Computed values

## LuAlO3 (Pnma)
HSE06 results
calculated least direct gap: 7.76 eV

## monoclinic Ba$_{2}$La$_{2}$Nd$_{2}$Mg$_{3}$HfTa$_{2}$O$_{18}$ (P2$_{1}$/c, no. 14)
HSE06 results
remark: 4f levels left out
calculated least direct gap: 5.81 eV

## rhombohedral Ba$_{2}$AsF (R$\bar{3}$m, no. 166)
HSE06 results
calculated least direct gap: 1.77 eV
calculated band gap with spin-orbit coupling: 1.60 eV

## chalcopyrite magnesium silicon phosphide (I$\bar{4}$2d, no. 122)
r2SCANh results
calculated least direct gap: 2.08 eV
density: 2.29 g/cm³
energy above competing phases: -78 meV/atom
measured: band gap = 2.34 eV (chalcopyrite, UV-vis-NIR transmittance), density = 2.29 g/cm³ (chalcopyrite, from lattice constants)

## delafossite CuAlO2 (R-3m)
HSE06 results
calculated least direct gap: 3.98 eV

## LuMgCrO4 (Imma)
HSE06 results
calculated least direct gap: 4.69 eV
calculated band gap with spin-orbit coupling: 4.41 eV

## monoclinic calcium orthovanadate (P2$_{1}$/c, no. 14)
HSE06 results
calculated least direct gap: 5.38 eV
density: 2.77 g/cm³
energy above competing phases: 64 meV/atom
measured: Ca3V2O8 (II, trigonal, R3c): density = 3.177 g/cm³ (X-ray); Ca3V2O8 (R3c): optical gap = 3.5 eV (fundamental absorption boundary, optical absorption)

## orthorhombic TiGeO$_{4}$ (Pmmm, no. 47)
HSE06 results
calculated least direct gap: 3.11 eV
calculated band gap with spin-orbit coupling: 3.11 eV

## Ga2As2H2ICl (R3m)
HSE06+D3 results
calculated least direct gap: 1.41 eV
density: 4.22 g/cm³

## spinel ZnGa2O4 (Fd-3m)
HSE06 results
calculated least direct gap: 4.61 eV

## TbInF4 (Cm)
HSE06 results
remark: 4f levels left out
calculated least direct gap: 3.22 eV

## rhombohedral Ba$_{12}$CoHf$_{10}$TaO$_{36}$ (R3m, no. 160)
HSE06 results
calculated least direct gap: 4.49 eV
calculated band gap with spin-orbit coupling: 4.41 eV

## hexagonal GaHf$_{2}$(CN$_{2}$)N$_{3}$ (P$\bar{6}$m2, no. 187)
HSE06 results
calculated least direct gap: 3.16 eV

## ZnBe7O8 (P-4m2)
HSE06 results
calculated least direct gap: 5.55 eV

## rhombohedral CaZr$_{2}$Ge$_{2}$O$_{6}$(BO$_{3}$)$_{2}$ (R$\bar{3}$, no. 148)
HSE06 results
calculated least direct gap: 6.20 eV
calculated band gap with spin-orbit coupling: 6.14 eV

## orthorhombic zinc tin phosphide (Pna2$_{1}$, no. 33)
HSE06 results
calculated least direct gap: 1.72 eV
density: 4.48 g/cm³
energy above competing phases: 9 meV/atom
measured: ZnSnP2 (chalcopyrite, I-42d): band gap = 1.66 eV (at Γ), density = 4.53 g/cm³ (from lattice constants)

## cubic Pd$_{6}$HfO$_{8}$ (Fm$\bar{3}$m, no. 225)
r2SCAN results
calculated least direct gap: 1.44 eV

## triclinic Sn$_{4}$GeSiSe$_{3}$S$_{5}$ (P1, no. 1)
r2SCAN+rVV10 results
calculated least direct gap: 1.71 eV

## Na2PtH4 (I4/mmm)
PBE0 results
calculated least direct gap: 3.96 eV
density: 4.42 g/cm³

## monoclinic CaAl$_{2}$GeO$_{6}$ (P2$_{1}$/c, no. 14)
HSE06 results
calculated least direct gap: 5.61 eV

## rhombohedral TlNdTe$_{2}$ (R$\bar{3}$m, no. 166)
HSE06 results
remark: 4f levels left out
calculated least direct gap: 1.80 eV

## CuAlSi2As4 (I-4)
HSE06 results
calculated least direct gap: 1.42 eV

## trigonal TiV$_{2}$O$_{3}$ (P$\bar{3}$m1, no. 164)
HSE06 results
calculated least direct gap: 1.55 eV

## monoclinic Sc$_{2}$Sn$_{3}$Te$_{6}$ (C2/m, no. 12)
HSE06 results
calculated least direct gap: 0.83 eV